Computed values

Formula & Symmetry & Functional & Volume [Å³/atom] & lab value \\
\hline
BaSrTe$_{2}$ & No. 166 & PET-MAD-S 1.6 (machine-learned potential) & 40 & - \\
ZrSn2O6 & P-31m & rigid-ion Morse (force field) & 12 & - \\
half-Heusler yttrium platinum antimonide & - & PBEsol & 23 & volume = 23.05 Å³/atom (diffraction) \\
HfNbCSb & No. 186 & LDA & 16 & - \\